First-principles data

crystal, space group, expt., theory, result
Ga₂S₃ (gallium(III) sulfide), I4₁md, -, r2SCAN and r2SCAN+rVV10, refractive index n⊥ for polarisation normal to c 2.180; nc 2.135
Al₁₁O₁₅N, P1, -, r²SCAN, refractive index with the optical electric field at polar angle 52° from the z-axis and azimuthal angle −174° from the x-axis 1.746; refractive index with the optical electric field at polar angle 50° from the z-axis and azimuthal angle −41° from the x-axis 1.756; refractive index with the optical electric field at polar angle 64° from the z-axis and azimuthal angle 73° from the x-axis 1.759
Ca₄SbAsO, I4mm, -, r²SCAN, refractive index n⊥ for polarisation normal to c 2.713; nc 2.639
SrYCoO₄, I4mm, -, r2SCAN and r2SCAN+U, refractive index n⊥ for polarisation normal to c 2.453; nc 2.333
Bi(TeO3)F, Pca21, -, r²SCAN, refractive index na (E ∥ a) 2.180; nb 2.166; nc 2.090
CaBi₂HfO₆, R3, -, r²SCAN, refractive index n⊥ for polarisation normal to c 2.259; nc 2.202
BaSn3O4, P-62c, -, r²SCAN, refractive index n⊥ for polarisation normal to c 2.320; nc 2.394
BiB3O6, Pca21, "BiB3O6 (C2): refractive index = 1.9518 (at 589 nm, greatest principal value); BiB3O6 (C2): refractive index = 1.784 (single crystal, at 1064 nm, middle principal value, 298 K)", r²SCAN, refractive index na (E ∥ a) 2.013; nb 2.031; nc 2.069
Cu2MoS4, P-42m, -, r²SCAN, refractive index n⊥ for polarisation normal to c 2.687; nc 2.170
In₃AsS₃, Cm, -, r2SCAN and r2SCAN+rVV10, refractive index with the optical electric field at polar angle 23° from the z-axis and azimuthal angle 0° from the x-axis 2.503; refractive index with the optical electric field at polar angle 67° from the z-axis and azimuthal angle 180° from the x-axis 2.576; nb 2.650
MgSe, R3m, "MgSe (rock salt, Fm-3m): refractive index = 2.44 (at 589 nm)", r²SCAN, refractive index n⊥ for polarisation normal to c 2.054; nc 2.070
Sr₃LaNb₃O₁₂, R3, -, r²SCAN, refractive index n⊥ for polarisation normal to c 2.185; nc 2.003
ordered CdSe₀.₅S₀.₅, P-4m2, "CdSe0.5S0.5 (alloy, P63mc): refractive index = 2.35 (film, transmission)", r²SCAN, refractive index n⊥ for polarisation normal to c 2.452; nc 2.447
InAlSnF₆, Cm, -, r²SCAN, refractive index with the optical electric field at polar angle 12° from the z-axis and azimuthal angle 180° from the x-axis 1.724; nb 1.743; refractive index with the optical electric field at polar angle 78° from the z-axis and azimuthal angle 0° from the x-axis 1.797
Ba₂LaAlS₅, Cmc2₁, -, r²SCAN, refractive index na (E ∥ a) 2.256; nb 2.201; nc 2.168
Bi₄O₄Se₃, Amm2, -, r²SCAN, refractive index na (E ∥ a) 3.730; nb 3.256; nc 2.953